At the r²SCAN level, ScPO₄ in P6₄22 shows a volume of 18 Å³ per atom. As measured, ScPO4 (I41/amd) has a volume of 10.50 Å³/atom (diffraction).
At the r²SCAN level, Y₂Rh₄Ga₃ in Cmce shows a colour CIELAB (L*) of 79, a colour CIELAB (a*) of 1, a colour CIELAB (b*) of 2 and a colour CIELAB (C*) of 2.